ordered Ga0.5Al0.5N (space group P-4m2, no. 115), 2.5 GPa / M05 / computed Eg (direct): 5.191 eV
SrBaSi (space group P42/mmc, no. 131) / DFT-r2SCAN (remark: doubtful: the gap is so narrow that the bands may be crossed or inverted) / computed Eg (direct): 0.035 eV
ordered Sn0.5Ge0.5O2 (space group I-4m2, no. 119) / BLYP / computed Eg (direct): 2.004 eV
ScGa4N5 (space group I-4m2), on the lattice of ScAl4N5 / DFT-HSE06 / computed Eg (direct): 3.692 eV
ordered Al0.5Ga0.5P0.5As0.25Sb0.25 (space group Pmm2, no. 25) / vdW-DF3-opt1 / computed Eg (direct): 0.566 eV
GaAl2N3 (space group Immm, no. 71), +0.75% isotropic strain within the (010) plane / evGW0@r2SCAN / computed Eg (direct): 4.511 eV [measured: GaAl2N3 (alloy, P63mc): band gap = 4.87 eV (film, optical transmittance and reflectance)]
RbTlPb2Cl6 (space group R3, no. 146), in the KTlPb2Cl6 lattice / AM05 / computed Eg (direct): 2.722 eV
MgCd2Zn4O7 (space group Cm, no. 8), -1% isotropic strain within the (001) plane / DFT-HSE06 / computed Eg (direct): 2.454 eV / total energy per atom referenced to zero strain: 1.646 meV/atom / average in-plane stress (tensile positive): -2.497 GPa
Sn2Ge7Si3 (space group P3m1, no. 156) / r2SCANh (remark: doubtful) / computed Eg (direct): 0.207 eV
Sr2Mg3O5 (space group Immm, no. 71), +0.8% strain applied along the [001] axis / DFT-HSE06 / computed Eg (direct): 3.334 eV / total energy per atom referenced to zero strain: 0.490 meV/atom / uniaxial stress (tension positive): 1.508 GPa
AgScGeS4 (space group I-4, no. 82), in the AgAlGeS4 lattice / DFT-HSE06 / computed Eg (direct): 2.809 eV
PbCdSnS3 (space group P3m1, no. 156), (0001) in-plane biaxial strain of +1.5%, no out-of-plane cell relaxation / DFT-r2SCAN / computed Eg (direct): 0.753 eV
ordered In0.4Ga0.2Al0.4N (space group I-4m2, no. 119) / GW (G₀W₀@HSE06) / computed Eg (direct): 2.358 eV
KLuTe2 (space group R-3m), on the lattice of KSmTe2 / BEEF-vdW / computed Eg (direct): 2.393 eV
CaSnC4N4S4 (space group C2, no. 5), in the CaPbC4N4S4 lattice / DFT-HSE06 / computed Eg (direct): 3.791 eV
Sn2PbGeSe2Te2 (space group Pm), +1.6% biaxial strain in the (001) plane / HISS / computed Eg (direct): 0.868 eV
CdZn3Se4 (space group Pm) / DSH / computed Eg (direct): 2.585 eV [measured: CdZn3Se4 (alloy, F-43m): band gap = 2.46 eV (film, 15 K, photoluminescence)]
Cu2HgSiSeS2Te (space group Cm), -0.5% uniaxial strain along [100] / DFT-HSE06 / computed Eg (direct): 1.275 eV / total energy per atom referenced to zero strain: 0.172 meV/atom / uniaxial stress (tension positive): -0.505 GPa
cinnabar (HgS), -0.8% isotropic strain within the (11-20) plane / HSE06+D3(BJ) / computed Eg (direct): 2.121 eV / total energy per atom referenced to zero strain: 0.555 meV/atom / average in-plane stress (tensile positive): -0.481 GPa [measured: unstrained HgS (α (cinnabar, hexagonal), P3121): band gap = 2.0 eV]
ZnSe, uniaxially strained by +3% along [111], zero transverse strain / DSH / computed Eg (direct): 2.606 eV [measured: unstrained ZnSe (F-43m): band gap = 2.7 eV (bulk)]
CsLiSO4 (space group F-43m, no. 216), in the CsLiSeO4 lattice / DFT-HSE06 / computed Eg (direct): 6.636 eV
scheelite CaWO4 / mBJ / computed Eg (direct): 5.200 eV
ordered Cs0.5K0.5Cl (space group R-3m, no. 166) / DFT (LDA) / computed Eg (direct): 3.182 eV
RbNbSe3 (space group Cmc21, no. 36) / DFT-HSE06 / computed Eg (direct): 0.506 eV
CdAl2GeN4 (space group I-42m, no. 121) / r2SCANh / computed Eg (direct): 3.320 eV
HfSSe (space group P21/m) / GW (G₀W₀@r2SCAN) / computed Eg (direct): 1.905 eV
MgF2 (space group Pa-3, no. 205) / DFT-HSE06 / computed Eg (direct): 9.438 eV [measured: MgF2 (P42/mnm): band gap = 12.2 eV]
ordered Cs0.5K0.5AgO2 (space group C2, no. 5) / DFT-PBEsol / computed Eg (direct): 1.511 eV
LuMoN3 (space group Ama2, no. 40) / DFT-HSE06 / computed Eg (direct): 2.497 eV
ordered KMgP0.5Sb0.5 (space group P4mm, no. 99) / TPSS / computed Eg (direct): 1.310 eV
RbSrCO3F (space group P-6m2, no. 187), (10-10) in-plane biaxial strain of +2%, no out-of-plane cell relaxation / DFT-r2SCAN / computed Eg (direct): 4.647 eV
CdN6 (space group C2, no. 5), -1.2% strain applied along the [100] axis / TASK / computed Eg (direct): 3.304 eV